Calculated properties

Q: What does r2SCAN meta-GGA give for NaPbSeCl (R3m)?
A: The electron effective mass is 0.35 electron masses.

Q: What does PET-OMat-S (machine-learned potential) give for Pt₃Ni₂Ag (P4/mmm)?
A: The elastic constant C44 is 71.80 GPa, the Poisson's ratio (Hill average) is 0.347, the longitudinal speed of sound in a polycrystal is 4.149 km/s, the transverse speed of sound in a polycrystal is 2.010 km/s and the elastic Debye temperature is 276.4 K.

Task: estimate the GAM result for CaTlO₆I (P312) (remark: without LO-TO splitting).
Answer: highest zone-center phonon 670 cm⁻¹

Q: What does SOGGA give for Cd₂Sn₂BiAs₃ (C2)?
A: The volume is 30 Å³ per atom.

Task: estimate the r2SCAN meta-GGA result for AuCuIn₄ (P4/mmm) ((110)-plane biaxial strain: +0.5%).
Answer: lowest optical phonon at the zone centre (negative if imaginary) 66.18 cm⁻¹

Q: What does r²SCAN+SOC give for ScTa₃Zr₂ (P-62m)?
A: The formation energy is 0.2 eV per atom.

Q: What does PET-OMat-S (machine-learned potential) give for TiCo₃Al₂ (P4/mmm)?
A: The formation energy is -0.6 eV per atom.

Task: estimate the DFT-LDA result for Ca₃NF₃ (Pm-3m).
Answer: static dielectric constant 11

Task: estimate the DFT-LDA result for Heusler TiCu₂Al ((001)-plane biaxial strain: +1.6%).
Answer: density of states within about 0.2 eV of the Fermi level 0.413 states/eV per atom, mean Fermi velocity 5.003 10⁵ m/s, energy relative to the unstrained cell 2.696 meV/atom and mean in-plane stress, positive in tension 2.389 GPa

Task: estimate the BEEF-vdW result for MnFeTe₂ (P-4m2).
Answer: magnetic moment 1.0 μB per atom

Task: estimate the DFT (PBEsol) result for Fe₃GaAl₂ (P4/mmm).
Answer: density of states within about 0.2 eV of the Fermi level 1.086 states/eV per atom, spin polarisation near the Fermi level -70.93 %, shear modulus (Hill average) 103.8 GPa, Young's modulus (Hill average) 263.9 GPa, elastic constant C11 272.4 GPa and elastic constant C12 151.5 GPa

Task: estimate the DFT (PBEsol) result for Hf₃Zr₅Al₄ (Cm).
Answer: formation energy -0.2 eV per atom

Q: What does PET-OMat-S (machine-learned potential) give for ZrO (P4/nmm)?
A: The volume is 13 Å³ per atom.
When ZrO (Fm-3m) is measured, the volume is 12.33 Å³/atom (diffraction).

Q: What does HSE06 hybrid DFT give for Ag2BiSbSe4 (P2/m)?
A: The lowest optical phonon at the zone centre (negative if imaginary) is -42.82 cm⁻¹.

Q: What does WC give for Cs3AgTe (P63/m) (-1.5% uniaxial strain along [0001])?
A: The energy relative to the unstrained cell is 1.808 meV/atom and the uniaxial stress, positive in tension is -0.586 GPa.

Q: What does BLYP give for BeZnSi₂Sb₂P₂ (C2)?
A: The volume is 23 Å³ per atom.

Task: estimate the HSE06 hybrid DFT result for Sn6SiC (P3m1).
Answer: lowest optical phonon at the zone centre (negative if imaginary) 28.04 cm⁻¹

Task: estimate the RPA@r²SCAN result for ScIn₂GaN₄ (Pmm2).
Answer: formation energy -0.4 eV per atom

Q: What does r2SCAN meta-GGA give for Sr₂K₂NiO₂Se₂ (I4/mmm) (remark: doubtful)?
A: The formation energy is -1.6 eV per atom.

Q: What does HSE06 hybrid DFT give for YNiHgSn₂ (I-4m2)?
A: The volume is 22 Å³ per atom.

Q: What does r2SCAN meta-GGA give for Sr₂LaTaO₆ (C2/m)?
A: The electron effective mass is 0.80 electron masses.

Q: What does HISS+SOC give for CaHfO₃ (Cmcm)?
A: The highest zone-centre vibration of the computed cell is 766.1 cm⁻¹.

Task: estimate the PET-MAD-S 1.6 (machine-learned potential) result for Ba2CaSb2 (P-3m1) (remark: without LO-TO splitting).
Answer: highest zone-center phonon 139 cm⁻¹

Task: estimate the DFT (PBEsol) result for Cs₂Ca₂AsBi (P4mm) (remark: without LO-TO splitting).
Answer: highest zone-center phonon 197 cm⁻¹

Task: estimate the r²SCAN+D3(BJ) result for Sc₂Ga₂AlN₅ (R3m).
Answer: theoretical smallest direct gap 2.614 eV

Q: What does HISS give for B2 VRu (Pm-3m) (+4.5% uniaxial strain along [111])?
A: The volume is 13 Å³ per atom.
Experiment gives unstrained VRu (Pm-3m) a volume of 13.37 Å³/atom (diffraction).

Q: What does r²SCAN+rVV10 give for VTe₂ (R3m)?
A: The volume is 26 Å³ per atom.
As measured, VTe2 (C2/m) has a volume of 24.47 Å³/atom (diffraction).

Task: estimate the HISS result for RuRhCdSn (F-43m).
Answer: density of states within about 0.2 eV of the Fermi level 0.229 states/eV per atom, mean Fermi velocity 9.973 10⁵ m/s, shear modulus (Hill average) 96.55 GPa, Young's modulus (Hill average) 248.9 GPa, elastic constant C11 306.2 GPa and elastic constant C12 141.8 GPa

Task: estimate the r2SCAN meta-GGA result for BaGaSi (Pmmm).
Answer: density 4.870 g/cm³, mean distance to the nearest neighbour 2.793 Å, lattice constant a 4.238 Å, lattice constant b 5.168 Å, lattice constant c 7.321 Å and mean distance from the Ba site to its 12 nearest neighbours 3.556 Å

Q: What does HSE06 hybrid DFT give for CaPd2P4 (I4/mmm)?
A: The elastic constant C44 is 14.16 GPa and the Poisson's ratio (Hill average) is 0.361.

Q: What does DFT (PBEsol) give for Zr₂Nb₂CN₃ (Cmmm)?
A: The volume is 11 Å³ per atom.

Task: estimate the HSE06 hybrid DFT result for LaPdMnGe₂ (I-4m2) (at a pressure of 20 GPa) (remark: doubtful).
Answer: lowest optical phonon at the zone centre (negative if imaginary) 105.2 cm⁻¹